Computed values

compound & space group & system & experiment & method & remark & result \\
\hline
ordered CdS$_{0.125}$Se$_{0.125}$Te$_{0.75}$ & No. 25 & neutral tellurium vacancy (VTe) (site 1 of 3), 32-atom cell & - & GGA-PBE & - & mean outward shift of the defect site's first shell of neighbours -0.123 Å; largest shift of a host atom 1.105 Å \\
NiPtCd2Al8 & P2/m & neutral Al vacancy (next to 3 Cd and 1 Pt), 24-atom cell & - & DFT-LDA & - & density of states within about 0.4 eV of the Fermi level 0.371 states/eV per atom \\
theta-Al$_{2}$O$_{3}$ (001) & - & 5.5 Å thick film & Al2O3 (phase not stated): mean surface energy = 0.905 J/m² (polycrystal) & r²SCAN+D4 & doubtful: it includes the strain energy of another functional's geometry & surface energy 1.34 J/m2 \\
ZrHf (11-20) & P-6m2, hexagonal & 9.5 Å thick film & - & GGA-PBEsol & - & mean distance to the nearest neighbour 3.002 Å; distance between the film's outermost nuclei 7.686 Å; shortest distance between two atoms 2.966 Å \\
chalcopyrite SnMgAs$_{2}$ (110) & - & 10.8 Å thick film & - & DFT-LDA & - & calculated smallest direct gap 0.948 eV \\
B$_{2}$NP & Cm, monoclinic & zinc substitutional on boron (site 4 of 6), 8.33% Zn-doped & - & GGA-PBEsol & - & calculated gap between filled and empty levels 0.000 eV \\
ScInGa3AlN6 & Cm & - & - & AM05 & doubtful & hole mass (harmonic mean over directions) 1.237 m_e \\
orthorhombic Ag$_{2}$SO$_{4}$ (001) & Fddd, orthorhombic & 15.3 Å thick film & bulk Ag2SO4 (orthorhombic, Fddd): band gap = 3.86 eV (powder, 300 K, UV-vis-NIR diffuse reflectance) & HSE06@PBE & - & calculated band gap 2.92 eV \\
AuCuIn & Cmcm & - & - & SevenNet-l3i5 (machine-learned potential) & - & bulk modulus 97 GPa \\
MoRe$_{3}$O$_{12}$ & P4/mmm, tetragonal & neutral vacancy on the oxygen sublattice (site 4 of 4), 32-atom simulation cell & - & r²SCAN & - & density of states within about 0.4 eV of the Fermi level 0.253 states/eV per atom \\
LiSbBr$_{4}$ & R-3m, rhombohedral & neutral vacancy on the bromine sublattice (next to 3 Li), 24-atom simulation cell & - & PBEsol+D3(BJ) & doubtful: the moment doesn't fit the electron count, so bands are partly filled on this k-mesh & net spin moment of the cell 0.552 μB; largest spin moment on one atom 0.060 μB \\
hcp Ag & P63/mmc & (0001) surface, 4.7 Å film & Ag (Fm-3m): mean surface energy = 1.086 J/m² & DFT-LDA & - & surface energy 1.13 J/m2 \\
La2CoIn8 & P4/mmm & - & - & r²SCAN & - & lattice constant a 4.679 Å; lattice constant c 12.45 Å \\
Ag$_{2}$Pd (100) & C2/m, monoclinic & 4.6 Å thick film & - & GGA-PBE & - & density of states within about 0.2 eV of the Fermi level 0.396 states/eV per atom \\
Cd$_{2}$ZnMg$_{3}$S$_{3}$Se$_{3}$ & P31m, trigonal & - & - & SevenNet-0 (machine-learned potential) & - & bulk modulus 49 GPa \\
Ga$_{7}$InSe$_{8}$ & Pm, monoclinic & chlorine substitutional on selenium (site 8 of 8), 6.25% Cl-doped & - & PBE+D3(BJ) & - & lattice constant a 6.616 Å; lattice constant b 3.810 Å; lattice constant c 15.94 Å; mean distance from the doped site to its 3 nearest neighbours 2.753 Å; change in volume per atom 0.023 % \\
Pb$_{7}$S$_{6}$Se & R-3m, rhombohedral & bromine substitutional on sulfur (site 2 of 3), 16.7% Br-doped & - & r²SCAN & - & lattice constant a 4.174 Å; lattice constant c 78.51 Å; mean distance from the doped site to its 6 nearest neighbours 3.327 Å; change in volume per atom 4.290 % \\
AlGa$_{3}$P$_{4}$ & P1, triclinic & silicon substitutional on phosphorus (site 4 of 4), substituted fraction x = 1/16 & - & GGA-PBEsol & doubtful: it relaxed to a cell whose proportions differ from the given one's by over 8% & calculated widest gap near the Fermi level 1.284 eV; calculated gap between filled and empty levels 0.000 eV \\
rutile-type ZrO$_{2}$ (100) & - & 12.3 Å thick film & ZrO2 (phase not stated): electron affinity = 2.4 eV & GGA-PBEsol & - & electron affinity 3.82 eV \\
Ga$_{2}$ScInO$_{6}$ & R3, rhombohedral & - & - & r²SCAN & - & elastic Debye temperature 564.3 K \\
Mg$_{4}$Se$_{3}$S & Pm-3m, cubic & chlorine substitutional on sulfur, substituted fraction x = 1/4 & - & GGA-PBE & doubtful & net spin moment of the cell 0.130 μB; largest spin moment on one atom 0.005 μB \\
ZnSnSe$_{2}$ & R3m, rhombohedral & nanosheet, 2 ML & - & HSE03 & - & calculated band gap 0.86 eV \\
Si$_{4}$Ge$_{2}$CSn & Pm, monoclinic & - & - & GFN1-xTB (tight binding) & doubtful: the cell and its end members may not have kept one structure & energy of mixing from Si4Ge3Sn and Si4C3Sn in the Pm structure 71.64 meV/atom \\
Zr$_{3}$O & R-3c, rhombohedral & nitrogen substitutional on oxygen, substituted fraction x = 1/8 & - & GGA-PBE & - & density of states within about 0.4 eV of the Fermi level 0.632 states/eV per atom \\